First-principles data

claudetite I (As2O3) by r2SCAN+D4 => theoretical band gap 4.3 eV [experimental value: band gap 4.0 eV (monoclinic)]
CoLiTe2 [P-3m1, #164] by isotropic Eliashberg theory in PBEsol => isotropic Eliashberg Tc 0.0 K
LaRbO2 [R-3m, #166] by DFT-r2SCAN => mean atomic volume 20 A^3/atom [experimental value: volume 19.82 Å³/atom (diffraction)]
double perovskite LuNaCs2Br6 by DFT-HSE06 => theoretical Eg (direct) 5.65 eV
HgPbCaO4 [P2/m, #10] by DFT-HSE06 => theoretical band gap 1.4 eV
PtAlSi [Pnma] by DFT-r2SCAN => mean atomic volume 15 A^3/atom
GaCu2Sr2 [C2/c, #15] by DFT-r2SCAN => ρ_calc 5.12 g/cm^3, E_compound − E_competing phases 53 meV/atom, atomization energy per atom 3.03 eV atom⁻¹, electronic DOS g(EF) 0.56 per eV per atom
CdAu3 [I4/mmm, #139] by DFT-r2SCAN => ρ_calc 16.20 g/cm^3, E_compound − E_competing phases -12 meV/atom, atomization energy per atom 2.97 eV atom⁻¹, electronic DOS g(EF) 0.23 per eV per atom
Cs4GeBr3Cl3 [R3c, #161] by DFT-r2SCAN => mean atomic volume 41 A^3/atom
WAg2O4 [P1, #1], gap: HSE06, wavelength: 589, thickness: 500 by an independent-particle absorption spectrum (r2SCAN, shifted to HSE06's gap) => theoretical absorption onset offset E_onset − Eg 0.70 eV, 589 nm refractive index 2.25, refractive-index anisotropy at 589 nm 0.055
IrLi2Sb [F-43m, #216] by r2SCAN+rVV10 => ρ_calc 9.12 g/cm^3, E_compound − E_competing phases 79 meV/atom, atomization energy per atom 3.85 eV atom⁻¹, electronic DOS g(EF) 0.44 per eV per atom
TlAlTe2 [I4/mcm] by r2SCAN+rVV10 => wavenumber of the lowest optical phonon at the Γ point 23 cm⁻¹, maximum phonon frequency ω_max at Γ (with NAC) 342 cm⁻¹
PdIBr [P21/c], gap: HSE06, wavelength: 589, thickness: 500 by an independent-particle absorption spectrum (r2SCAN, shifted to HSE06's gap) => theoretical absorption onset offset E_onset − Eg 0.03 eV, polarization anisotropy of the absorption onset 0.29 eV, absorption coefficient at 589 nm 38.54 per μm, photovoltaic efficiency limit for an absorber thickness of 500 nm 31.5 %, 589 nm refractive index 4.10, refractive-index anisotropy at 589 nm 0.886
kagome SnFe [P6/mmm, #191] by DFT-r2SCAN => ρ_calc 7.89 g/cm^3, E_compound − E_competing phases 69 meV/atom, atomization energy per atom 3.89 eV atom⁻¹, electronic DOS g(EF) 0.45 per eV per atom
Ca4GeO6 [R-3c] by DFT-r2SCAN => ΔHf -2.9 eV atom⁻¹
Au6CaGe2 [P4/mmm, #123] by DFT-r2SCAN => mean atomic volume 19 A^3/atom